Calculated properties

compound; symmetry; case; method; remark; result; observed
Ba₂Sr₂Hg₃O₇; R3̄m; -; r2SCAN meta-GGA; -; bulk modulus 61 GPa; -
LiMnTiI6; P312; -; r²SCAN+U+rVV10; the magnetic order is undecided; net moment 0.67 μB/atom; -
ordered Sr₁.₅Ca₁.₅P₂; P3m1; gap: HSE06, wavelength: 589, thickness: 500; r2SCAN meta-GGA; -; theoretical Kane energy of the transition across the least direct gap 0.25 eV; -
Ge2Sb2Te3Se2; P-3m1; -; r²SCAN+D4; -; energy of formation -0.11 eV/atom; -
RbW2OF5; F222; -; r²SCAN+rVV10; -; energy of formation -2.26 eV/atom; -
CaCr₂P₂; I4/mmm; -; r2SCAN meta-GGA; -; energy of formation -0.78 eV/atom; -
Na₂W₅O₁₆; Fmm2; -; r2SCAN meta-GGA; -; volume 12.8 Å³/atom; -
spinel MnFe2O4; Fd-3m; -; r²SCAN+rVV10; -; volume 10.7 Å³/atom; volume 10.96 Å³/atom (diffraction)